Calculations on a sheet of PtPI (space group P3m1) (4 layers) with LDA yield a theoretical bandgap of 0.00 eV.
Calculations on NaKRb2S6 (space group Cm) with GW (G₀W₀@PBE) yield a theoretical bandgap of 2.99 eV.
Calculations on the (100) surface of TiMo5 (space group P2/m) (10.9 Å film) with PBE yield a theoretical bandgap of 0.00 eV.
Calculations on B1 NaF with GW (G₀W₀@PBE) yield a theoretical bandgap of 10.43 eV. As measured, it has a band gap of 11.5 eV.
Calculations on the (101) surface of SrNi2As2 (space group I4/mmm) (3.9 Å film) with PBE (remark: doubtful: the gap is so narrow that the bands may be crossed or inverted) yield a theoretical bandgap of 0.11 eV. In the lab, bulk SrNi2As2 (I4/mmm) shows a band gap of 0 eV (a metal, no gap).
With r2SCAN, we obtain for GaIn3As4 (space group R3m) a theoretical bandgap of 0.00 eV. Measurements on In0.75Ga0.25As (alloy, F-43m) find a band gap of 0.57 eV (12 K, band-to-band photoluminescence peak).
Calculations on MoNaO2 (space group R-3m) with RPBE yield a theoretical bandgap of 0.00 eV.
Calculations on the (001) surface of YNbO4 (space group P2/c) (5.3 Å film) with WC yield a theoretical bandgap of 4.10 eV. Experimentally, bulk YNbO4 (C2/c) has a band gap of 4.1 eV (powder, absorption edge and luminescence excitation).
Calculations on a sheet of β-V2O5 (layer count 2) with HSEsol yield a theoretical bandgap of 2.79 eV. In experiments on bulk V2O5 (Pmmn), the band gap is 2.3 eV.
With HSE06@PBE, we obtain for WSeTe (space group P63mc) a theoretical bandgap of 1.17 eV.
Calculations on a sheet of MoSSe with r2SCAN yield a theoretical bandgap of 1.81 eV.
With HSE06@PBE, we obtain for a (11-20)-oriented surface of ZnCdSe2 (space group P3m1) (thickness t = 6.2 Å) a theoretical bandgap of 2.84 eV. In the lab, bulk ZnCdSe2 (alloy, F-43m) shows a band gap of 2.1 eV (experimental value quoted from Adachi's 2009 compilation).
Calculations on the (001) surface of Pb3SSe2 (space group Immm) (12.8 Å film) with HSE06 yield a theoretical bandgap of 1.49 eV.
With HSE06, we obtain for a (11-20)-oriented surface of ZnCdSeTe (space group R3m) (thickness t = 6.4 Å) a theoretical bandgap of 2.47 eV.
Calculations on a sheet of ZrSSe (space group P3m1) (layer count 5) with HSE06@PBE yield a theoretical bandgap of 1.47 eV. In experiments on bulk ZrSSe (alloy, P-3m1), the band gap is 1.32 eV (optical absorption).
Calculations on the (110) surface of RbBr (space group Pm-3m) (22.4 Å film) with PBEsol yield a theoretical bandgap of 3.95 eV. In experiments on bulk RbBr (rocksalt, Fm-3m), the band gap is 7.4 eV.